MoTe2, two-dimensional structure, strained +1% along both in-plane axes by MACE-MPA-0 (machine-learned potential) (remark: without LO-TO splitting) -> highest zone-center phonon frequency 266 cm⁻¹
ZrSiC2 [No. 160] by r2SCAN meta-GGA -> volume 13.3 Å³ per atom
ordered Sn0.125Si0.375Ge0.5 [No. 25], (001)-plane biaxial strain: +2% by GFN1-xTB (tight binding) -> energy relative to the unstrained cell 5.941 meV/atom, mean in-plane stress, positive in tension 1.929 GPa
Ru7Ni3 [No. 38] by DFT (PBEsol) -> density of states within about 0.2 eV of the Fermi level 1.157 states/eV per atom
ordered W0.5Mo0.5S2, two-dimensional structure, uniaxially strained in-plane by +2%, normal to a shortest lattice vector by Stillinger-Weber (force field) -> energy relative to the unstrained cell 3.767 meV/atom, uniaxial stress, positive in tension 2.123 N/m
ordered NbS1.5Se0.5, two-dimensional structure, strained +1.2% along both in-plane axes by MACE-MPA-0 (machine-learned potential) -> energy relative to the unstrained cell 2.728 meV/atom, mean in-plane stress, positive in tension 1.112 N/m
CdSnAsBi [No. 160], in the CdSnSbBi lattice by DFT (PBE) (remark: doubtful) -> density of states within about 0.2 eV of the Fermi level 0.091 states/eV per atom
ordered MgZr0.5Ti0.5O3 [No. 107], 5 GPa by SevenNet-0 (machine-learned potential) -> enthalpy relative to the P4/mmm structure -261.9 meV/atom
GeSb2Te4, two-dimensional structure by DFT (PBEsol) (remark: doubtful) -> electron affinity 4.18 eV
ScAlO3 [No. 12], [100] axis strained uniaxially by -2.25% by PET-OMat-S+D3(BJ) (machine-learned potential) -> energy relative to the unstrained cell 3.284 meV/atom, uniaxial stress, positive in tension -4.082 GPa
ZnNi3O4 [No. 166], (0001)-plane biaxial strain: +1% by PET-OMat-S (machine-learned potential) -> volume 9.7 Å³ per atom
cubic perovskite KBiO3 by MACE-MPA-0 (machine-learned potential) -> volume 16.0 Å³ per atom
Sr2PbO4 [No. 55] by DFT (PBE) -> volume 16.2 Å³ per atom [experimental value: volume 15.47 Å³/atom (diffraction)]
MnZnPd2 [No. 47] by PET-OMat-S (machine-learned potential) (remark: without LO-TO splitting) -> highest zone-center phonon frequency 212 cm⁻¹
strontiofluorite (SrF2) by DFT (PBE) (remark: doubtful) -> hole mass (harmonic mean over directions) 2.280 m_e
rock-salt YN, under biaxial strain of +1.6% in the (001) plane, other dimensions fixed by PBE0 -> calculated smallest direct gap 2.356 eV [experimental value: unstrained YN (Fm-3m): smallest direct gap 1.45 eV (powder, optical absorption edge)]
HfW2S3Se3, two-dimensional structure, strained +1.5% along both in-plane axes by DFT (PBE) (remark: doubtful) -> ionization potential 5.66 eV
8H-ZnS by r2SCAN meta-GGA -> lattice constant a 3.809 Å, lattice constant c 24.89 Å, density 4.139 g/cm³, mean distance to the nearest neighbour 2.332 Å, shortest distance from Zn to its first shell of neighbours 2.332 Å, longest distance from Zn to its first shell of neighbours 2.337 Å [experimental value: a = 3.82, c = 24.96 Å (8H); ZnS (wurtzite, P63mc): density 4.09 g/cm³ (natural mineral)]
ordered Na0.8Li0.2F [No. 166] by SevenNet-l3i5 (machine-learned potential) -> bulk modulus 47 GPa
cubic Ba2BiTaO6 [Fm-3m] by HSE06@PBE -> calculated smallest direct gap 3.890 eV [experimental value: Ba2BiTaO6 (R-3): band gap 3.2 eV (film, 40 nm, optical absorption)]
Zn3S2Se [No. 156], (0001)-plane biaxial strain: +3% by r2SCAN meta-GGA -> lattice constant a 3.990 Å, lattice constant c 18.66 Å, density 4.378 g/cm³, mean distance to the nearest neighbour 2.371 Å, shortest distance from Se to its first shell of neighbours 2.447 Å, longest distance from Se to its first shell of neighbours 2.456 Å
NiSBr, sheet by DFT (PBEsol) -> work function 5.36 eV
ZrSi3O8 [No. 143], [0001] axis strained uniaxially by +1.6% by rigid-ion Morse (force field) -> energy relative to the unstrained cell 2.313 meV/atom, uniaxial stress, positive in tension 2.482 GPa
Ba2ZrNbO6 [P4/mmm] by vdW-DF-C09 -> density of states within about 0.2 eV of the Fermi level 0.217 states/eV per atom
MnBr2, two-dimensional structure, strained +1% along both in-plane axes by MACE-MPA-0 (machine-learned potential) (remark: without LO-TO splitting) -> highest zone-center phonon frequency 210 cm⁻¹
MgZn4SnO6 [No. 156] by PBEsol+D3(BJ) (remark: doubtful: it includes the strain energy of another functional's geometry) -> formation energy -1.58 eV per atom
LiNiO2 [No. 123] by SevenNet-0 (machine-learned potential) -> bulk modulus 144 GPa
RbAu4Ga6 [No. 187] by PBEsol+D3 (remark: doubtful: it includes the strain energy of another functional's geometry) -> formation energy -0.29 eV per atom
Hf2ZrMoSi4 [No. 47] by PET-OMAD-S (machine-learned potential) -> lowest optical phonon at the zone centre (negative if imaginary) -132.0 cm⁻¹
NaCl-type ScP by DFT-LDA -> volume 17.6 Å³ per atom [experimental value: volume 18.74 Å³/atom (diffraction)]
ordered W0.5Mo0.5O3 [No. 51], sheared by +2.4% between the [100] and [001] axes by DFT (PBE) -> energy relative to the unstrained cell 1.242 meV/atom, shear stress 1.144 GPa
ordered Cd0.5Zn0.5Se0.5Te0.5 [No. 156] by HSE06@PBE -> calculated band gap 1.56 eV